| formula | symmetry | system | functional | remark | result | lab value |
|---|---|---|---|---|---|---|
| KScTe2 | P63/mmc | - | r²SCAN | - | formation energy -1.49 eV/atom | - |
| CsLiTe | P-6m2 | - | HSE | - | calculated electronic band gap 2.70 eV | - |
| Hf2ScN | P63/mmc | on the lattice of Hf2InN | r²SCAN | - | near-Fermi-level density of states (DOS, window half-width ≈ 0.2 eV) 0.712 states/eV per atom | - |
| MoTa5 | Cmmm | - | HSE | - | volume 17.6 Å³/atom | - |
| CdSe4TeZn4 | Cm | - | GGA-PBEsol | - | compression modulus 58 GPa | - |
| YCu2Al3 | P6/mmm | +3% shear strain between [0001] and [11-20] | MACE-MPA-0 (machine-learned potential) | without LO-TO splitting | maximum zone-center phonon frequency (no LO-TO splitting) 416 cm⁻¹ | - |
| GaB3Sb2As2 | Cm | -1% uniaxial strain along [010] | r²SCAN | doubtful: differences from other cells or methods may come from unequal k-meshes, smearings or other settings | lowest optical phonon frequency at Γ (imaginary shown as negative) 40.99 cm⁻¹ | - |
| wurtzite CdS | P63mc | +1% uniaxial strain along [11-20] | r²SCAN | - | lowest optical phonon frequency at Γ (imaginary shown as negative) 41.96 cm⁻¹; κl,avg (300 K) 14.55 W/m·K; κL (⊥ c, 300 K) 14.42 W/m·K; lattice thermal conductivity κL along c at 300 K 14.80 W/m·K; average κL at 300 K (isotopically pure) 15.30 W/m·K | unstrained CdS (P63mc): thermal conductivity = 20 W/(m K) (283 K, handbook value), thermal conductivity = 20 W/(m K) (along c, 300 K); unstrained CdS (greenockite, P63mc): thermal conductivity = 14 W/(m K) (in the basal plane) |
| Fe3Zn | Pm-3m | - | GGA-PBEsol | - | volume 11.4 Å³/atom | - |
| KGaSiSeS3 | P1 | - | GGA-PBEsol | doubtful | harmonic mean of the directional hole effective masses 1.662 m_0 | - |
| Na2GeBr2Cl2 | Cmmm | - | PBE0 | - | calculated lowest direct bandgap 4.570 eV | - |
| sphalerite TeZn | - | - | AFQMC | - | compression modulus 51 GPa | bulk modulus = 51 GPa (zincblende) |
| Au3SiY2 | R-3m | - | PET-OMat-S (machine-learned potential) | - | formation energy -0.59 eV/atom | - |
| AlInSeTe3Zn | P1 | - | HSE12 | - | volume 30.8 Å³/atom | - |
| Ga2InP2Sb | Imm2 | -1.5% uniaxial strain along [010] | GGA-PBEsol | - | lowest optical phonon frequency at Γ (imaginary shown as negative) 38.68 cm⁻¹ | - |
| ClN2Sr2 | C2/c | -2% biaxial strain in the (001) plane | HSE | - | near-Fermi-level density of states (DOS, window half-width ≈ 0.2 eV) 0.118 states/eV per atom; strain energy 4.615 meV per atom; average of the two in-plane principal stresses (tension taken as positive) -2.076 GPa | - |